Simulation summary

[r2SCAN+rVV10] HgWI6 (P42/mcm): volume = 37.6 Å³/atom
[r2SCAN+rVV10] monoclinic CoMn₂S₃ (Cm, No. 8): volume = 19.9 Å³/atom
[r²SCAN] orthorhombic zirconium monoboride (Pnma, No. 62): volume = 13.6 Å³/atom
[r2SCANh] monoclinic LiAgBeSiS₄ (Pc, No. 7): volume = 18.6 Å³/atom
[r2SCAN+rVV10] Sn2GeO4 (P21/c): volume = 16.8 Å³/atom
[r2SCAN+rVV10] ZrRu2O7 (P21/c): volume = 10.9 Å³/atom
[r2SCAN+U] corundum-type dicobalt trioxide: volume = 8.5 Å³/atom
[r²SCAN] orthorhombic MnPt₂B (Cmcm, No. 63): volume = 13.4 Å³/atom
[r²SCAN] orthorhombic AcFeGe₂ (Cmcm, No. 63): volume = 21.9 Å³/atom
[PBEsol] tetragonal Mg₅Fe₃H₂₀ (I-4, No. 82): volume = 6.9 Å³/atom
[r²SCAN] Fe2CoSi (P4/nmm): volume = 10.9 Å³/atom
[r²SCAN] orthorhombic FeCo₂Pd₂Pt (Amm2, No. 38): volume = 13.4 Å³/atom
[r2SCAN+rVV10] orthorhombic Pb₃ZrO₅ (Pmma, No. 51): volume = 17.1 Å³/atom
[r2SCAN+rVV10] Sn3S5 (C2/m): volume = 25.6 Å³/atom
[r²SCAN] Ta4CuC (C2/m): volume = 15.0 Å³/atom
[r2SCAN+rVV10] orthorhombic HfSn₂O₆ (Pnnm, No. 58): volume = 12.2 Å³/atom
[r²SCAN] monoclinic Sr₂Sc₂Se₅ (C2/c, No. 15): volume = 28.0 Å³/atom
[r²SCAN] cubic Fe₄Rh₃Pd (Im-3m, No. 229): volume = 13.5 Å³/atom
[r²SCAN] Ca4Ga5As (Amm2): volume = 23.9 Å³/atom
[HSE06] monoclinic germanium disulphide (C2, No. 5): volume = 54.3 Å³/atom; vs expt.: GeS2 (I-42d): volume = 22.88 Å³/atom (diffraction)
[r2SCAN+rVV10] monoclinic AuSbTe₃ (P2₁/m, No. 11): volume = 27.9 Å³/atom
[r²SCAN] hexagonal Fe₂CoSb₃ (P6₃/mmc, No. 194): volume = 18.0 Å³/atom
[r²SCAN] Sr2Fe3PoO6 (Fmm2): volume = 19.6 Å³/atom
[r²SCAN] orthorhombic ScZr₃N₅ (Cmcm, No. 63), spin-restricted: volume = 12.3 Å³/atom
[r²SCAN] NbGa3B2 (P-3m1): volume = 14.2 Å³/atom
[r²SCAN] triclinic BaRuI₆ (P-1, No. 2): volume = 48.0 Å³/atom
[r²SCAN] Sr2Al2Se5 (C2/c): volume = 28.1 Å³/atom
[r²SCAN] orthorhombic barium dimolybdate (Cmc2₁, No. 36): volume = 14.5 Å³/atom
[r2SCAN+rVV10] trigonal Pd₅As₃ (P3₁21, No. 152): volume = 16.3 Å³/atom
[r²SCAN] tetragonal Mn₄Ni₃Ga (P4/mmm, No. 123): volume = 12.9 Å³/atom
[r2SCAN+rVV10] monoclinic Fe₂ZrS₇ (Pm, No. 6): volume = 15.8 Å³/atom
[r²SCAN] hexagonal pentavanadium trisilicide (P6₃/mcm, No. 193), spin-restricted: volume = 13.0 Å³/atom; vs expt.: V5Si3 (I4/mcm): volume = 13.21 Å³/atom (diffraction)